Calculated properties

When AlIn₂ (space group I4/mmm) is calculated with PBE, the density of states N(E) averaged over approximately EF ± 0.2 eV is 0.477 states/eV per atom. We ran SCAN on trisodium antimonide (space group Pmm2) (uniaxially strained by +2.4% along [010], zero transverse strain) (remark: doubtful) and found that its density of states N(E) averaged over approximately EF ± 0.2 eV is 0.208 states/eV per atom and its average Fermi velocity is 7.068 10⁵ m/s. When ordered Ta₀.₅Nb₀.₅As₀.₅P₀.₅ (space group Imm2) ((100) in-plane biaxial strain of +1%) is calculated with PBEsol (remark: doubtful: the k-mesh, or the interpolation on it, may be too coarse), the density of states N(E) averaged over approximately EF ± 0.2 eV is 0.148 states/eV per atom. When Cr₃Ga₂V₃ (space group Pmm2) is calculated with r²SCAN, the density of states N(E) averaged over approximately EF ± 0.2 eV is 0.913 states/eV per atom. When CGe₂Si₃ (space group P3m1) is calculated with LDA, the density of states N(E) averaged over approximately EF ± 0.2 eV is 0.137 states/eV per atom. When ordered ZrTa₀.₅Nb₀.₅N₂ (space group P6̄m2) ((112̄0) in-plane biaxial strain of +0.75%) is calculated with LDA+SOC, the density of states N(E) averaged over approximately EF ± 0.2 eV is 0.385 states/eV per atom. When AsGaP₂Sb₂ (space group P3m1) (keeping the GaAl₂P₂As lattice) is calculated with PBE, the density of states N(E) averaged over approximately EF ± 0.2 eV is 0.340 states/eV per atom. We ran LDA on an atomically thin sheet of MoReTe₄ (+2.4% uniaxial strain along the shortest lattice vector) and found that its density of states N(E) averaged over approximately EF ± 0.2 eV is 0.394 states/eV per atom. When TiTaC2 (space group R-3m) is calculated with PBEsol, the density of states N(E) averaged over approximately EF ± 0.2 eV is 0.293 states/eV per atom and the average Fermi velocity is 6.850 10⁵ m/s. When BiIn₂P (space group R3m) is calculated with r²SCAN, the density of states N(E) averaged over approximately EF ± 0.2 eV is 0.103 states/eV per atom. When CrNNb (space group P4/nmm) is calculated with PBE, the density of states N(E) averaged over approximately EF ± 0.2 eV is 0.384 states/eV per atom. When TiW (space group Cmmm) ((001) in-plane biaxial strain of -2%) is calculated with PBE, the density of states N(E) averaged over approximately EF ± 0.2 eV is 1.440 states/eV per atom, the average Fermi velocity is 3.964 10⁵ m/s, the elastic strain energy is 13.13 meV/atom and the average in-plane normal stress (+ tensile, − compressive) is -6.763 GPa. We ran PBEsol on B27 iron monoboride (under biaxial strain of -2.25% in the (001) plane, other dimensions fixed) and found that its density of states N(E) averaged over approximately EF ± 0.2 eV is 0.762 states/eV per atom, its spin polarisation near the Fermi level is -75.63 % and its largest atomic spin magnetic moment is 1.188 Bohr magnetons. Experimentally, unstrained FeB (Pnma) has an ordered moment of 1.1 μB (for Fe, 4 K, magnetisation). We ran AM05 on HfN₂Nb (space group P4/mmm) and found that its density of states N(E) averaged over approximately EF ± 0.2 eV is 0.440 states/eV per atom and its average Fermi velocity is 8.391 10⁵ m/s. We ran PBEsol on Ir₂Si₂Th (space group P4/nmm) ((001) in-plane biaxial strain of +3%) and found that its density of states N(E) averaged over approximately EF ± 0.2 eV is 0.536 states/eV per atom, its elastic strain energy is 26.71 meV/atom and its average in-plane normal stress (+ tensile, − compressive) is 8.085 GPa. We ran PBEsol on RuTi (space group Pm3̄m) (pressure: 3 GPa) and found that its density of states N(E) averaged over approximately EF ± 0.2 eV is 0.258 states/eV per atom and its average Fermi velocity is 7.150 10⁵ m/s. When γ-zirconium monohydride (pressure: 3 GPa) is calculated with LDA, the density of states N(E) averaged over approximately EF ± 0.2 eV is 0.513 states/eV per atom and the average Fermi velocity is 3.848 10⁵ m/s. When CuZnSe2 (space group Pmc21) is calculated with rSCAN, the density of states N(E) averaged over approximately EF ± 0.2 eV is 0.641 states/eV per atom. We ran PBE on ordered Hf₀.₂Ti₀.₈N (space group I4/m) and found that its density of states N(E) averaged over approximately EF ± 0.2 eV is 0.430 states/eV per atom. When S₄TaW (space group P6̄m2) is calculated with PBE, the density of states N(E) averaged over approximately EF ± 0.2 eV is 0.385 states/eV per atom. When CMoV (space group P3m1) ((112̄0) in-plane biaxial strain of +1%) is calculated with rev-vdW-DF2, the density of states N(E) averaged over approximately EF ± 0.2 eV is 0.513 states/eV per atom, the average Fermi velocity is 4.466 10⁵ m/s, the elastic strain energy is 3.952 meV/atom and the average in-plane normal stress (+ tensile, − compressive) is 5.274 GPa. When PtAgCuAl (space group Pmmm) (-0.5% uniaxial strain along [010]) is calculated with TPSS, the density of states N(E) averaged over approximately EF ± 0.2 eV is 0.368 states/eV per atom and the average Fermi velocity is 7.245 10⁵ m/s. We ran LDA on Co₄MoNi₂Ta (space group Amm2) ((010) in-plane biaxial strain of +0.8%) and found that its density of states N(E) averaged over approximately EF ± 0.2 eV is 0.887 states/eV per atom, its spin polarisation near the Fermi level is -21.48 %, its largest atomic spin magnetic moment is 0.152 Bohr magnetons, its elastic strain energy is 2.262 meV/atom and its average in-plane normal stress (+ tensile, − compressive) is 4.140 GPa. We ran revTPSS on ordered Sn₀.₆Ge₀.₄ (space group P4/mbm) (+0.5% axial strain in the [110] direction) and found that its density of states N(E) averaged over approximately EF ± 0.2 eV is 0.479 states/eV per atom.